{"compound": "FeNa2O6S2", "space_group": "C2/m", "method": "DFT-r2SCAN", "net spin moment [μB per atom]": 0.00}
{"compound": "Cr2O3", "space_group": "R-3c", "system": "at 7.5 GPa", "method": "rev-vdW-DF2", "largest local magnetic moment (spin contribution) [Bohr magnetons]": 2.575, "experiment": "Cr2O3 (R-3c) at ambient pressure: ordered moment 2.48 μB (for Cr, by spherical neutron polarimetry)"}
{"compound": "BrNiS", "system": "free-standing 2D crystal", "method": "DFT-PBE", "density of states within about 0.2 eV of the Fermi energy [states/eV per atom]": 0.621}
{"compound": "ordered CuCl0.5I0.5", "space_group": "Pmc21", "method": "MS2", "calculated band gap [eV]": 0.97}